{"compound": "B1 rubidium fluoride", "expt.": "formation enthalpy -131.8 kcal/mol (298 K)", "method": "r²SCAN", "formation energy per atom [eV/atom]": -2.88}
{"compound": "demicheleite-(I) (BiSI)", "space_group": "Pnma", "expt.": "formation enthalpy -121.7 kJ/mol, or -0.4204 eV/atom (powder, 298 K, EMF of concentration cells)", "method": "r2SCAN0", "formation energy per atom [eV/atom]": -0.47}